DFT results

Compound & Space group & Case & Theory & Mean lattice thermal conductivity at 300 K by the Boltzmann equation in a learned potential [W/(m K)] & Lattice thermal conductivity in its best direction at 300 K by the Boltzmann equation in a learned potential [W/(m K)] & Lattice thermal conductivity in its worst direction at 300 K by the Boltzmann equation in a learned potential [W/(m K)] & Ratio of the best direction's lattice thermal conductivity to the worst's at 300 K by the Boltzmann equation in a learned potential & Mean lattice thermal conductivity with one isotope of each element at 300 K by the Boltzmann equation in a learned potential [W/(m K)] & Mean width of the phonons, as a share of their frequency, at 300 K by the Boltzmann equation in a learned potential [%] & experiment \\
\hline
AgCuLi$_{4}$Sb$_{2}$ & P$\bar{4}$m2 & temperature: 300 & Boltzmann equation in PET-MAD, on a structure that the potential relaxed and DFT didn't & 2.11 & 2.24 & 2.04 & 1.09 & 2.12 & 4.55 & - \\
Cu$_{2}$S$_{4}$SbTl & Ama2 & temperature: 300 & Boltzmann equation in PET-MAD, on a structure that the potential relaxed and DFT didn't & 0.65 & 0.76 & 0.59 & 1.29 & 0.65 & 6.32 & - \\
O$_{12}$Sb$_{5}$Y$_{3}$ & I$\bar{4}$3m & temperature: 300 & Boltzmann equation in PET-MAD, on a structure that the potential relaxed and DFT didn't & 1.98 & 1.98 & 1.98 & 1.00 & 1.98 & 4.35 & - \\
Au3InGa2O6 & P63/mcm & temperature: 300, grain: 50 & Boltzmann equation in PET-MAD, on a structure that the potential relaxed and DFT didn't & 14.60 & 20.72 & 11.54 & 1.80 & 14.82 & 1.51 & - \\
Al$_{2}$GeS & I$\bar{4}$2d & temperature: 300 & Boltzmann equation in PET-MAD, on a structure that the potential relaxed and DFT didn't & 16.93 & 17.20 & 16.40 & 1.05 & 17.61 & 0.70 & - \\
NaAlSb₄ & Pnma & temperature: 300 & Boltzmann equation in PET-MAD, on a structure that the potential relaxed and DFT didn't & 0.84 & 1.57 & 0.47 & 3.35 & 0.84 & 3.41 & - \\
Pd$_{2}$PtS$_{3}$ & P$\bar{4}$m2 & temperature: 300 & Boltzmann equation in PET-MAD, on a structure that the potential relaxed and DFT didn't & 30.63 & 36.64 & 18.61 & 1.97 & 32.82 & 0.36 & - \\
barium tin oxide & Pm$\bar{3}$m & temperature: 300 & Boltzmann equation in PET-MAD, on a structure that the potential relaxed and DFT didn't & 8.98 & 8.98 & 8.98 & 1.00 & 9.08 & 2.11 & thermal conductivity = 9.7 W/(m K) (polycrystal, 95% dense, 295 K, from thermal diffusivity and heat capacity) \\
AgSc$_{2}$Te$_{4}$Tl & Cmcm & temperature: 300 & Boltzmann equation in PET-MAD, on a structure that the potential relaxed and DFT didn't & 0.69 & 0.97 & 0.51 & 1.91 & 0.69 & 4.61 & - \\
B$_{12}$C$_{2}$Mg & C2/c & temperature: 300 & Boltzmann equation in PET-MAD, on a structure that the potential relaxed and DFT didn't & 39.68 & 48.91 & 33.75 & 1.45 & 44.74 & 0.35 & - \\
HgGa₂GeP₄ & I4̄2m & temperature: 300, grain: 50 & Boltzmann equation in PET-MAD, on a structure that the potential relaxed and DFT didn't & 11.88 & 12.62 & 10.39 & 1.21 & 12.29 & 0.59 & - \\
nickel selenate & Cmcm & temperature: 300 & Boltzmann equation in PET-OMat, on a structure that the potential relaxed and DFT didn't & 7.91 & 9.57 & 6.57 & 1.46 & 8.03 & 2.00 & - \\